{"compound": "monoclinic TaTiNb2Re4", "space_group": "P2/m", "system": "1 + 1 superlattice", "method": "PBEsol", "density of states within about 0.4 eV of the Fermi level [states/eV per atom]": 0.555}
{"compound": "FeB", "space_group": "Pnma", "method": "PBEsol", "density of states within about 0.4 eV of the Fermi level [states/eV per atom]": 0.791, "spin polarisation near the Fermi level [%]": -65.71, "largest spin moment on one atom [μB]": 1.164, "experiment": "ordered moment = 1.1 μB (for Fe, 4 K, magnetisation)"}
{"compound": "cubic HfCo2", "space_group": "Fd-3m", "method": "PBEsol", "density of states within about 0.4 eV of the Fermi level [states/eV per atom]": 1.313}
{"compound": "trigonal SnPtSSeTe2", "space_group": "P3m1", "system": "1 + 1 superlattice", "method": "PW91", "density of states within about 0.4 eV of the Fermi level [states/eV per atom]": 0.400}
{"compound": "tetragonal Mn2Co2SbAs", "space_group": "P-4m2", "system": "2 + 2 superlattice", "method": "r2SCAN", "remark": "doubtful", "density of states within about 0.4 eV of the Fermi level [states/eV per atom]": 0.527, "spin polarisation near the Fermi level [%]": 66.42, "largest spin moment on one atom [μB]": 3.706}
{"compound": "orthorhombic TaNbW2C2N2", "space_group": "Pmm2", "system": "3 + 3 superlattice", "method": "PBEsol", "density of states within about 0.4 eV of the Fermi level [states/eV per atom]": 0.135}
{"compound": "trigonal HfNbCN", "space_group": "P3m1", "method": "AM05", "density of states within about 0.4 eV of the Fermi level [states/eV per atom]": 0.199}
{"compound": "orthorhombic HfMoV2O8", "space_group": "C222", "system": "1 + 1 superlattice", "method": "PBEsol", "density of states within about 0.4 eV of the Fermi level [states/eV per atom]": 0.540, "spin polarisation near the Fermi level [%]": 81.25, "largest spin moment on one atom [μB]": 1.467}
{"compound": "NiCuIn", "space_group": "P3m1", "method": "r2SCAN", "density of states within about 0.4 eV of the Fermi level [states/eV per atom]": 0.591}
{"compound": "HfZrMo2N4", "space_group": "P-6m2", "system": "2 + 2 superlattice", "method": "WC", "density of states within about 0.4 eV of the Fermi level [states/eV per atom]": 0.292}
{"compound": "trigonal LiInAu2B4C4", "space_group": "P-3m1", "system": "2 + 2 superlattice", "method": "rVV10", "density of states within about 0.4 eV of the Fermi level [states/eV per atom]": 0.304}
{"compound": "hexagonal Nb2CN", "space_group": "P-6m2", "system": "1 + 1 superlattice", "method": "r2SCAN", "density of states within about 0.4 eV of the Fermi level [states/eV per atom]": 0.476}
{"compound": "monoclinic NiPdSi2", "space_group": "P2_1/m", "method": "r2SCAN+rVV10", "density of states within about 0.4 eV of the Fermi level [states/eV per atom]": 0.300}
{"compound": "orthorhombic WGeSi", "space_group": "Cmmm", "method": "WC", "density of states within about 0.4 eV of the Fermi level [states/eV per atom]": 0.199}
{"compound": "ZnPb4", "space_group": "Ccce", "method": "LAK", "remark": "doubtful", "density of states within about 0.4 eV of the Fermi level [states/eV per atom]": 0.411}
{"compound": "monoclinic ZrWSn2S8", "space_group": "C2/m", "method": "WC", "density of states within about 0.4 eV of the Fermi level [states/eV per atom]": 0.377}
{"compound": "FeCoPtNi", "space_group": "P4/mmm", "method": "PBEsol", "density of states within about 0.4 eV of the Fermi level [states/eV per atom]": 0.855, "spin polarisation near the Fermi level [%]": -42.02, "largest spin moment on one atom [μB]": 2.858}
{"compound": "monoclinic HfZrS2TeSe", "space_group": "Pm", "system": "1 + 1 superlattice", "method": "PBE+D3(BJ)", "density of states within about 0.4 eV of the Fermi level [states/eV per atom]": 0.154}
{"compound": "orthorhombic YIrAl", "space_group": "Imma", "method": "r2SCAN+rVV10", "density of states within about 0.4 eV of the Fermi level [states/eV per atom]": 0.575}
{"compound": "trigonal NbMoSe2S2", "space_group": "P3m1", "system": "2 + 2 superlattice", "method": "LDA", "remark": "doubtful", "density of states within about 0.4 eV of the Fermi level [states/eV per atom]": 0.386}
{"compound": "trigonal Zr2Ti2NbWN6", "space_group": "P3m1", "system": "1 + 1 superlattice", "method": "RPBE", "density of states within about 0.4 eV of the Fermi level [states/eV per atom]": 0.430}
{"compound": "tetragonal SrAl4", "space_group": "I4/mmm", "method": "AM05", "density of states within about 0.4 eV of the Fermi level [states/eV per atom]": 0.290}
{"compound": "tetragonal AgIr", "space_group": "P4/mmm", "system": "1 + 1 superlattice", "method": "revPBE", "remark": "doubtful", "density of states within about 0.4 eV of the Fermi level [states/eV per atom]": 1.385}
{"compound": "FeCoB2", "space_group": "Amm2", "method": "PBEsol", "density of states within about 0.4 eV of the Fermi level [states/eV per atom]": 0.655, "spin polarisation near the Fermi level [%]": -17.72, "largest spin moment on one atom [μB]": 0.798}
{"compound": "tetragonal Li2MgAg", "space_group": "P4/mmm", "system": "1 + 1 superlattice", "method": "vdW-DF", "remark": "doubtful: it relaxed to a cell whose proportions differ from the given one's by over 8%", "density of states within about 0.4 eV of the Fermi level [states/eV per atom]": 0.350, "shear modulus (Hill average) [GPa]": 16.97, "Young's modulus (Hill average) [GPa]": 43.96}
{"compound": "hexagonal NbMoS4", "space_group": "P-6m2", "method": "TPSS", "remark": "doubtful", "density of states within about 0.4 eV of the Fermi level [states/eV per atom]": 0.355}
{"compound": "InGaNAs", "space_group": "Pmm2", "method": "LAK", "density of states within about 0.4 eV of the Fermi level [states/eV per atom]": 0.160}
{"compound": "monoclinic Si3GeSn2", "space_group": "Cm", "method": "WC", "density of states within about 0.4 eV of the Fermi level [states/eV per atom]": 0.131}
{"compound": "tetragonal InNaO", "space_group": "P4/mmm", "method": "PBE", "density of states within about 0.4 eV of the Fermi level [states/eV per atom]": 0.236}
{"compound": "NbMoNi6", "space_group": "Pmm2", "system": "1 + 1 superlattice", "method": "WC", "density of states within about 0.4 eV of the Fermi level [states/eV per atom]": 0.767}
{"compound": "γ′-Ni3Ga", "method": "r2SCAN+rVV10", "density of states within about 0.4 eV of the Fermi level [states/eV per atom]": 0.687, "spin polarisation near the Fermi level [%]": -53.17, "largest spin moment on one atom [μB]": 0.365}
{"compound": "CdI2-type CoTe2", "method": "PBE", "density of states within about 0.4 eV of the Fermi level [states/eV per atom]": 0.530}